DFT results

crystal & symmetry & system & theory & remark & result & expt. \\
\hline
C49 HfSi₂ & - & - & DFT (r2SCAN) & - & density of states within about 0.2 eV of the Fermi energy 0.203 states/eV per atom & - \\
N₄PSc₅ & I4/m & - & MACE-MPA-0 (machine-learned potential) & - & average volume per atom 12.9 Å3/atom & - \\
Ta2Mo3C5 & P-6m2 & - & DFT (LDA) & - & density of states within about 0.4 eV of the Fermi energy 0.405 states/eV per atom & - \\
Br₂ITl₃ & P-6m2 & - & DFT-PBEsol & - & Debye temperature derived from elastic moduli 92.72 K & - \\
NbSeTe & P-3m1 & sheet, 3L & PBE+D3(BJ) & doubtful & E_vac − E_F 5.31 eV & - \\
(11-20)-oriented ordered CdSe₀.₅Te₀.₅ surface & P3m1 & 4.4 Å slab & DFT (LDA) & - & CBM depth below vacuum 3.71 eV & - \\
Cu₄PtY & F-43m & neutral vacancy on the platinum sublattice, 24-atom supercell, referenced to the pure elements & DFT-PBEsol & doubtful: it includes the strain energy of another functional's geometry & E_f 2.89 eV & - \\
Bi₂S₃ & R-3m & sheet, 3L & r2SCAN+D3(BJ) & - & energy of cleavage 0.31 J/m² & - \\
BaAgBi & P63/mmc & neutral H interstitial, 24-atom cell, from the pure elements & DFT (r2SCAN) & - & E_f 0.58 eV & - \\
(010)-oriented CoMnSi surface & Pnma & 7.1 Å slab & DFT (LDA) & - & total magnetic moment per atom 1.15 Bohr magnetons per atom & - \\
(010)-oriented C₅HfTa₂V₂ surface & Immm & 4.4 Å slab & DFT (r2SCAN) & - & density of states within about 0.2 eV of the Fermi energy 0.333 states/eV per atom & - \\
GaHfZn & P-62m & - & DFT-PBEsol & - & E_f -0.32 eV/atom & - \\
fluorite-type CoSi2 & Fm-3m & - & DFT (r2SCAN) & - & density of states within about 0.4 eV of the Fermi energy 0.323 states/eV per atom & - \\
ordered Cd₀.₅Hg₀.₅Te & P-4m2 & - & revTPSS & - & average volume per atom 35.4 Å3/atom & - \\
(010)-oriented marcasite-type OsP₂ surface & Pnnm & 17.7 Å slab & AM05 & - & calculated band gap 0.61 eV & bulk OsP2 (Pnnm): band gap 1.13 eV (powder, 298 K, diffuse reflectance) \\
(11-20)-oriented BiSb surface & R3m & 4.4 Å slab & LAK & - & valence band maximum below the vacuum level 4.31 eV & - \\